First-principles data

When a P substitutional on Se in a sheet of WSeTe (1 out of 12) is calculated with DFT (r2SCAN), the lattice parameter a is 3.439 Å, the separation of the outermost nuclei along the surface normal is 3.487 Å, the ⟨dNN⟩ (dopant site, 3-fold coordination) is 2.398 Å and the relative change in area per atom is 0.269 %.
We ran DFT-PBE on ordered Ga0.5Al0.5N (11-20) (P3m1, No. 156) (film thickness 7.9 Å) and found that its CBM depth below vacuum is 3.64 eV.
When VTiGe2 (100) (Immm, No. 71) (film thickness 5.3 Å) is calculated with DFT-PBE, the γ_surf is 1.68 J m⁻².
When the (010) surface of SnGeO4 (Cmmm) (13.1 Å film) is calculated with RPBE, the CBM depth below vacuum is 6.22 eV.
When WReS4 (Cm, No. 8) is calculated with LDA+SOC, the density of states within about 0.2 eV of the Fermi energy is 0.418 states/eV per atom.
When the (100) facet of stishovite (SiO2) (film thickness 6.4 Å) is calculated with DFT (LDA), the ionisation energy is 9.21 eV. Experimentally, SiO2 (amorphous) has an ionisation energy of 9.4 eV.
We ran DFT-PBEsol on AgSe (F-43m, No. 216) (remark: doubtful: it includes the strain energy of another functional's geometry) and found that its formation energy from the elements is 0.15 eV/atom.
We ran WC on ordered Ta0.5Nb0.5Bi (Pc, No. 7) and found that its calculated band-gap energy is 0.00 eV.
When a neutral Sn vacancy defect in Ca3SnH2 (Cmcm, No. 63) (relative to the pure elements, supercell of 24 atoms) is calculated with DFT-PBEsol, the formation energy is 3.45 eV.
We ran DFT (LDA) on a neutral Te antisite on the Ga site in In2GaTe2Se (P3m1, No. 156) (24-atom host supercell) and found that its density of states within about 0.4 eV of the Fermi energy is 0.434 states/eV per atom.
When a neutral In vacancy (site 2 of 2) in bixbyite In2O3 (Ia-3) (40-atom cell) is calculated with DFT-PBEsol, the total magnetization of the cell is 3 μB and the maximum spin magnetic moment on a single atom is 0.293 μB.
When RbSrAu10 (P6/mmm, No. 191) is calculated with DFT (r2SCAN), the density ρ is 13.73 g cm⁻³, the mean nearest-neighbour (NN) spacing is 2.897 Å, the lattice parameter a is 5.724 Å, the unit cell dimension c is 9.134 Å, the average distance between Rb and its 18 nearest neighbours is 3.546 Å and the average distance between Sr and its 18 nearest neighbours is 3.539 Å.
We ran DFT-PBE on the (10-10) surface of ZrN (P63/mmc) (5.5 Å film) and found that its density of states within about 0.2 eV of the Fermi energy is 0.426 states/eV per atom.
We ran hybrid DFT (HSE06) on a N substitutional on C (next to 4 Si) in TiSi2C3 (P63mc, No. 186) (with 16.7% nitrogen) and found that its calculated energy gap between occupied and unoccupied states is 0.000 eV.
We ran DFT-PBEsol on ordered Si0.5Ge0.5 (100) (Ama2, No. 40) (5.9 Å layer with hydrogen surface passivation) and found that its ionisation energy is 4.69 eV.
When omega-Ti (10-10) (film thickness 9.0 Å) is calculated with DFT (LDA), the mean nearest-neighbour (NN) spacing is 2.611 Å, the slab thickness between the outermost nuclei is 7.428 Å and the closest atom–atom distance is 2.516 Å.
When Cl substituting for S (site 5 of 5) in Sn4S5Se3 (P1) (1 in 10) is calculated with MACE-MPA-0+D3(BJ) (machine-learned potential), the substitution energy is -0.81 eV.
When monoclinic In2Ge2O7 (110) (film thickness 16.0 Å) is calculated with HSE06@PBE, the calculated band-gap energy is 3.18 eV. Experiment gives bulk In2Ge2O7 (C2/m) a band gap of 4.43 eV.
We ran PET-MAD-S 1.6+D3(BJ) (machine-learned potential) on ZnGeBr6 (R3, No. 146) (remark: without LO-TO splitting) and found that its highest optical phonon frequency at Γ is 246 cm⁻¹.
We ran DFT-PBE on Sb substituting for Te in a sheet of MoSTe (14.3% Sb) (remark: doubtful) and found that its E_vac − EF is 5.63 eV.
We ran DFT-PBE on Cd2P3I (001) (C2/c, No. 15) (film thickness 14.7 Å) (remark: doubtful: it includes the strain energy of another functional's geometry) and found that its γ_surf is 0.61 J m⁻².
When a neutral Ga antisite on the In site (site 3 of 3) in In3Ga2AlP6 (P3m1, No. 156) (relative to the pure elements, supercell of 36 atoms) is calculated with PBE+D4 (remark: doubtful: it includes the strain energy of another functional's geometry), the formation energy is -0.38 eV.
We ran HSE06@PBE on ordered Mg0.5Zn0.5O (11-20) (P3m1, No. 156) (film thickness 4.9 Å) and found that its CBM depth below vacuum is 3.27 eV.
We ran DFT-PBE on ordered Ba0.5Sr0.5Pb (Pm, No. 6) and found that its density ρ is 6.637 g cm⁻³, its mean nearest-neighbour (NN) spacing is 3.371 Å, its average distance between Ba and its 9 nearest neighbours is 3.787 Å and its average distance between Sr and its 9 nearest neighbours is 3.767 Å.
When InGaAlAs3 (11-20) (P3m1, No. 156) (film thickness 4.1 Å) is calculated with DFT-PBEsol, the CBM depth below vacuum is 3.71 eV.
We ran SevenNet-l3i5 (machine-learned potential) on a Pt substitutional on Au in AuSb2 (Pa-3, No. 205) (1 out of 8) and found that its substitution energy is -1.26 eV.
We ran rigid-ion Morse (force field) on ordered Mg0.8Zn0.2O (I4/mmm, No. 139) and found that its bulk modulus B0 is 172 GPa.
We ran WC on the (10-10) surface of NiAs-type SnCu (P63/mmc) (14.1 Å film) and found that its E_vac − EF is 4.26 eV.
We ran DFT (r2SCAN) on LaBC (100) (I4mm, No. 107) (film thickness 9.9 Å) and found that its mean nearest-neighbour (NN) spacing is 1.804 Å, its slab thickness between the outermost nuclei is 7.702 Å and its closest atom–atom distance is 1.386 Å.
We ran r2SCAN+D3(BJ) on a sheet of β-InSe (layer count 2) and found that its CBM depth below vacuum is 4.50 eV. As measured, InSe (layered, R3m) has an electron affinity of 4.45 eV (few layers).
We ran DFT-PBEsol on In5Ga2Sb7 (R3m) (remark: doubtful) and found that its density of states within about 0.4 eV of the Fermi energy is 0.053 states/eV per atom.
When a neutral In vacancy (6-fold site) in Ba2In2O5 (Ima2) (36-atom cell) is calculated with DFT (LDA) (remark: doubtful: the moment doesn't fit the electron count, so bands are partly filled on this k-mesh), the total magnetization of the cell is 2.667 μB and the maximum spin magnetic moment on a single atom is 0.339 μB.